Simulation summary

Calculations on ZnCuLi$_{4}$Si$_{2}$ [P$\bar{4}$m2, tetragonal] with PBEsol yield a density of 3.51 g/cm3, an energy above the convex hull of competing phases of -13 meV/atom and an electronic DOS g(E$_{F}$) of 0.19 per eV per atom. Calculations on FeAsS [P2$_{1}$/c, monoclinic] with r2SCAN+rVV10 yield a density of 6.39 g/cm3, an energy above the convex hull of competing phases of -36 meV/atom and a cohesive energy of 4.09 eV/atom. As measured, it has a density of 6.07 g/cm³ (arsenopyrite, specific gravity). Calculations on Mn$_{3}$Cr$_{2}$As$_{3}$ [I4/mmm, tetragonal] with r2SCAN yield a bulk modulus B$_{0}$ of 68 GPa. With r2SCAN, we obtain for YCaB$_{3}$O$_{7}$ [Cmm2, orthorhombic] an ε$_{elec}$ from r2SCAN of 3.29. With r2SCAN, we obtain for HgCl$_{2}$ [Pnnm, orthorhombic] a volume of 28 Å^3/atom. In experiments on HgCl2 (Pnma), the volume is 27.37 Å³/atom (diffraction). With r2SCAN+rVV10, we obtain for PtGeS [Pca2$_{1}$, orthorhombic] a density of 9.79 g/cm3, an energy above the convex hull of competing phases of -232 meV/atom and a cohesive energy of 5.11 eV/atom. Calculations on RuP$_{4}$(1 1 $\bar{3}$) [C2/c, monoclinic] with r2SCAN (remark: may be polar) yield a specific surface energy of 1.5 J/m^2. Calculations on scheelite-type VLuO$_{4}$ [I4$_{1}$/a, tetragonal] (temperature: 300) with HSE06 yield a component of the lattice thermal conductivity tensor along c at 300 K (DFT-HSE06, BTE) of 4.57 W/m·K. As measured, VLuO4 (zircon type, I41/amd) has a thermal conductivity of 9.77 W/(m K) (along c). With r2SCAN, we obtain for SnAuLi$_{2}$ [F$\bar{4}$3m, cubic] an elastic shear modulus of 28 GPa and a Young modulus of 73 GPa. Calculations on Pt$_{5}$Pd$_{3}$Se$_{8}$ [Pmmm, orthorhombic] with HSE06 yield a formation energy of -0.5 eV/atom. With r2SCANh, we obtain for TiLiOF$_{3}$ [Pc, monoclinic] a calculated minimum direct band gap of 4.42 eV, a density of 3.32 g/cm3 and an energy above the convex hull of competing phases of 7 meV/atom. Calculations on Ga$_{2}$Te(1 1 0) [P4$_{2}$/ncm, tetragonal] with r2SCAN yield a specific surface energy of 0.6 J/m^2. With r2SCAN, we obtain for AlNi$_{3}$Hf$_{3}$GeAs [C222$_{1}$, orthorhombic] a formation energy of -0.8 eV/atom. Calculations on Rb$_{2}$Cs$_{2}$Se [R$\bar{3}$m, rhombohedral] with r2SCAN yield a volume of 67 Å^3/atom. With DD-r2SCANH with spin-orbit coupling, we obtain for TaAl$_{2}$LiN$_{4}$ [Pmn2$_{1}$, orthorhombic] a calculated energy band gap of 5.3 eV. With r2SCAN+rVV10, we obtain for MgY$_{3}$LiAs$_{4}$ [R3m, rhombohedral] an elastic shear modulus of 52 GPa and a Young modulus of 126 GPa.